We ran PBEsol on Zr2AsO in R-3m (at 7.5 GPa) and found that its volume per atom is 15 A^3/atom.
When the lead iron tin oxide PbFe2SnO6 in P4/mmm is calculated with PBEsol, the magnetic moment is 0.6 μ_B/atom.
Experimentally, SbInNi2O6 (R3) has a = 5.216, c = 14.014 Å (ordered corundum derivative (Ni3TeO6 type), powder, hexagonal setting, quoted from earlier experiment). We ran PBEsol on SbInNi2O6 in R3 and found that its unit cell dimension a is 5.204 Å, its unit-cell parameter c is 13.98 Å, its ρ is 6.837 g/cm3, its average nearest-neighbor distance ⟨dNN⟩ is 2.019 Å, its shortest bond length from In to its first coordination sphere is 2.114 Å and its longest In–neighbour distance in the first coordination sphere is 2.268 Å.
We ran MACE-MPA-0 (machine-learned potential) on the magnesium lanthanum yttrium oxide MgLaYO4 in I4mm and found that its lowest zone-center optical phonon frequency (negative if imaginary) is -98.88 cm-1.
We ran LAK on Ta4Si3Ge in Cmmm and found that its near-Fermi-level density of states (DOS, window half-width ≈ 0.2 eV) is 0.366 states/eV per atom.
When an atomically thin sheet of vanadium tin sulfide VSn2S6 is calculated with PBEsol (remark: doubtful), the near-Fermi-level density of states (DOS, window half-width ≈ 0.2 eV) is 0.426 states/eV per atom.
When an atomically thin sheet of platinum palladium sulfide PtPdS4 (-1.5% biaxial strain in its plane) is calculated with rev-vdW-DF2, the energy relative to the unstrained structure is 5.498 meV atom⁻¹ and the mean normal membrane stress (tension positive) is -1.625 N/m.
We ran PBE+D3(BJ) on GaBO2Te in Cc and found that its hole effective mass mh* harmonically averaged over directions is 0.416 m_e.
We ran PET-OMat-S (machine-learned potential) on the palladium nickel silicide PdNiSi in P-62m (+1% biaxial strain in the (11-20) plane) and found that its volume per atom is 13 A^3/atom.
When K4ZnP2 in R-3m (+3% biaxial strain in the (0001) plane) is calculated with B3LYP, the theoretical band gap Eg is 2.0 eV.
When 3R graphite (C) (started as R-3m (form 2)) is calculated with r2SCAN+rVV10, the total energy with respect to the P63/mmc structure is 0.21 meV atom⁻¹.
We ran LDA on Cs2CdSeSO6 in R3m (remark: doubtful) and found that its hole effective mass mh* harmonically averaged over directions is 6.174 m_e.
When the barium nickel indium oxide Ba4Ni2In2O9 in Fmmm is calculated with r2SCAN, the maximum atom-resolved spin moment is 1.360 μ_B.
When ordered Zr0.5Ti0.5Ni in Pm is calculated with PBEsol, the near-Fermi-level density of states (DOS, window half-width ≈ 0.2 eV) is 0.765 states/eV per atom and the avg. Fermi velocity vF is 2.310 10⁵ m/s.
When Ag2CO3 in P63/mmc (on the lattice of Na2CO3) is calculated with r2SCAN, the theoretical min. direct gap is 0.677 eV.
When CoI2 in R-3m (at 3 GPa) is calculated with LDA, the volume per atom is 24 A^3/atom.
When the scandium indium oxide ScInO3 in R3c (at 9 GPa) is calculated with PBEsol, the lowest zone-center optical phonon frequency (negative if imaginary) is 147.7 cm-1, the average high-frequency dielectric constant is 4.728, the directionally averaged long-wavelength refractive index is 2.174 and the signed birefringence (nε − nω) is -0.080.
In experiments on AlSb (F-43m), the volume is 28.86 Å³/atom (diffraction). We ran PBE on the aluminum antimonide AlSb and found that its volume per atom is 30 A^3/atom.
We ran rev-vdW-DF2 on In2BiBr in P-6m2 and found that its ΔHf is -0.2 eV per atom.
When ordered AlP0.2As0.8 in I-4 (-3% biaxial strain in the (001) plane) is calculated with PET-OMat-S+D3(BJ) (machine-learned potential), the lowest zone-center optical phonon frequency (negative if imaginary) is 109.2 cm-1.
We ran PBE on Pb2FeTaO6 in P4/mmm (remark: not the ground state; doubtful: it includes the strain energy of another functional's geometry) and found that its ΔHf is -1.8 eV per atom.
We ran PET-OMAD-S (machine-learned potential) on LiGaSSe in P3m1 (remark: doubtful: it includes the strain energy of another functional's geometry) and found that its ΔHf is -0.6 eV per atom.
As measured, HfN (Fm-3m) has a Debye temperature of 421 K (calorimetric). We ran PBE on B1 HfN (remark: doubtful) and found that its Debye temperature derived from elastic moduli is 491.1 K.
When beta-FeB in Pnma (+1% biaxial strain in the (001) plane) is calculated with PBE, the longest B–neighbour distance in the first coordination sphere is 1.800 Å and the strain perpendicular to the (001) plane is -0.734 %.